First-principles data

Experimentally, FeSi (P213) has an electronic permittivity of 200 (cubic B20, single crystal, FTIR reflectivity). We ran r2SCAN+D3 on epsilon-FeSi and found that its optical permittivity ε<sub>opt</sub> is 31.8.
As measured, ZrSiO4 (I41/amd) has an electronic permittivity of 3.84 (zircon, above 10^12 Hz). We ran HSE on zircon (ZrSiO<sub>4</sub>) (r²SCAN-relaxed geometry) (remark: on the structure from r²SCAN) and found that its optical permittivity ε<sub>opt</sub> is 3.69.